DFT results

In the lab, KMgSb (P4/nmm) shows a volume of 31.65 Å³/atom (diffraction). When KMgSb (space group P4/nmm, #129) is calculated with r²SCAN, the volume is 31.9 Å³ per atom.
When BaThZn4Si4 (space group P4/mmm, #123) is calculated with r²SCAN+rVV10, the magnetic moment is 0.00 μB per atom.
We ran HSE06 on KTlTe2 (space group I-4, #82) and found that its theoretical band gap is 0.42 eV.
When AgPbI3 (space group P21/m, #11) is calculated with r²SCAN+rVV10, the formation energy is -0.54 eV per atom.
Experimentally, KFeF4 (Pmn21) has a volume of 15.11 Å³/atom (diffraction). We ran r²SCAN+U on potassium tetrafluoroferrate(III) (space group Cmcm, #63) and found that its volume is 15.3 Å³ per atom.
When YNb4N5 (space group R-3m) is calculated with r²SCAN, the bulk modulus is 294 GPa.
We ran r²SCAN+rVV10 on NaTlSe2 (space group I-42d, #122) and found that its density is 5.20 g/cm³, its energy above competing phases is 32 meV/atom and its cohesive energy is 2.88 eV/atom.
When Cs6Ni2O7 (space group C2/m) is calculated with r²SCAN, the largest atomic moment is 1.87 μB, the magnetisation is 0.00 T and the lead of parallel spins over the best other order is -184 meV per magnetic atom.
We ran r²SCAN+U on La2MnAlO6 (space group Pmc21, #26) and found that its theoretical band gap is 0.00 eV.
When Ti3ZnC2 (space group P63/mmc, #194) is calculated with r²SCAN, the theoretical band gap is 0.00 eV.
When Sr3GeO (space group Pnma) is calculated with r²SCAN+rVV10, the theoretical least direct gap is 0.54 eV.
We ran HSE06 on BaTeCl6 (space group P63/m, #176) and found that its theoretical band gap is 3.55 eV.
When RaAg2SnTe4 (space group I222) is calculated with HSE06 with spin-orbit coupling, the excess of the least direct gap over the band gap by HSE06 with spin-orbit coupling is 0.00 eV and the narrowing of HSE06's band gap by spin-orbit coupling is -0.10 eV.
We ran r²SCAN on OsSi2P4 (space group Cmc21, #36) and found that its density is 5.34 g/cm³, its energy above competing phases is 71 meV/atom and its cohesive energy is 4.77 eV/atom.
When Co6Ga2Se7S2 (space group P31m) is calculated with r²SCAN, the magnetic moment is 0.00 μB per atom.
When LiFePd2 (space group Fm-3m, #225) is calculated with r²SCAN, the largest atomic moment is 3.45 μB, the magnetisation is 0.84 T, the size of the spin polarisation at Fermi level is 70 % and the lead of parallel spins over the best other order is 47 meV per magnetic atom.